Simulation summary

We ran PBEsol+D3(BJ) on ordered PbZn1.5Cd0.5O3 in #5 and found that its volume per atom is 12.9 Å³ per atom.
When Y2ZrN3 in #164 is calculated with r2SCAN, the volume per atom is 13.6 Å³ per atom.
When CuC4N2H4Cl2 in #12 is calculated with r²SCAN+D4, the volume per atom is 11.4 Å³ per atom. Experiment gives it a volume of 11.75 Å³/atom (295 K, diffraction).
We ran PET-OMat-S (machine-learned potential) on Ti2Pt2NiCuAl2 in #115 (external pressure of 2.5 GPa) and found that its volume per atom is 14.2 Å³ per atom.
We ran r2SCAN on Nb4Mo in #2 and found that its volume per atom is 17.5 Å³ per atom.
When PbSnS2 in P4/mmm is calculated with optB88-vdW, the volume per atom is 25.9 Å³ per atom.
When ScAu4Zn3 in P4/mmm is calculated with PET-OMAD-S (machine-learned potential), the volume per atom is 16.2 Å³ per atom.
We ran HSE06 on Rh2FeAl in #123 and found that its volume per atom is 13.3 Å³ per atom.
When ordered Ti0.25Zr0.75S0.25Se1.75 in #156 ((0001) plane strained biaxially by +1%) is calculated with HSE06+D3, the volume per atom is 25.1 Å³ per atom.
We ran HSE06 on CuAgB2S4 in #82 ((100) plane strained biaxially by -1.2%) and found that its volume per atom is 15.0 Å³ per atom.
When silver aluminum sulfide (AgAlS2) in #160 is calculated with r2SCAN, the volume per atom is 18.5 Å³ per atom. Experimentally, AgAlS2 (P3m1) has a volume of 18.14 Å³/atom (diffraction).
We ran PBEsol on Al2BAs3 in #119 (external pressure of 4 GPa) and found that its volume per atom is 18.8 Å³ per atom.
We ran r2SCAN on ZrTa2B in #12 and found that its volume per atom is 17.0 Å³ per atom.
When Al2SSe2 in C2/m is calculated with PET-OMAD-S+D3(BJ) (machine-learned potential), the volume per atom is 21.2 Å³ per atom.
When HfTa2WC4 in #25 is calculated with PET-OMAD-S (machine-learned potential), the volume per atom is 11.0 Å³ per atom.
When ordered Ga0.6Al0.4P0.2As0.8 in #160 (-2.4% uniaxial strain parallel to [11-20]) is calculated with GFN1-xTB (tight binding), the volume per atom is 22.5 Å³ per atom.
We ran PET-OMat-S (machine-learned potential) on Sr2PtAu in #123 and found that its volume per atom is 26.8 Å³ per atom.
We ran r²SCAN+D3(BJ) on H2AsPZrO6 in #156 and found that its volume per atom is 12.9 Å³ per atom.
We ran r²SCAN+SOC on Nb2W5 in #166 and found that its volume per atom is 16.4 Å³ per atom.
When TiNb3Al4 in #6 is calculated with PBEsol, the volume per atom is 16.3 Å³ per atom.
We ran LDA+U on Rb3CuI2 in #71 ((001) plane strained biaxially by +1.5%) and found that its volume per atom is 43.6 Å³ per atom.
We ran EAM (force field) on TiTa2W3 in #123 and found that its volume per atom is 16.7 Å³ per atom.
We ran PBEsol on RhPd in #123 and found that its volume per atom is 14.0 Å³ per atom.
When Hf4CoMg in #123 is calculated with PBEsol, the volume per atom is 19.4 Å³ per atom.
We ran r2SCAN on La3FeGe in P4mm and found that its volume per atom is 27.4 Å³ per atom.
We ran r²SCAN+rVV10 on Y2NiZnSi2 in #25 and found that its volume per atom is 18.8 Å³ per atom.
We ran LDA on calcium peroxide (CaO2) in #15 and found that its volume per atom is 11.8 Å³ per atom.
When CaAuP in P63/mmc is calculated with rev-vdW-DF2, the volume per atom is 20.7 Å³ per atom. In the lab, it shows a volume of 20.47 Å³/atom (diffraction).
We ran SevenNet-l3i5 (machine-learned potential) on NiAu4Li in P4/mmm and found that its volume per atom is 16.3 Å³ per atom.
When titanium arsenide (TiAs) in #194 (external pressure of 5 GPa) is calculated with PET-MAD-S 1.6 (machine-learned potential), the volume per atom is 16.6 Å³ per atom.
We ran HSE06+D3 on Hf3S4Se2 in #157 and found that its volume per atom is 23.7 Å³ per atom.
We ran SevenNet-0 (machine-learned potential) on K3La3S3Te2Se in Cm and found that its volume per atom is 33.3 Å³ per atom.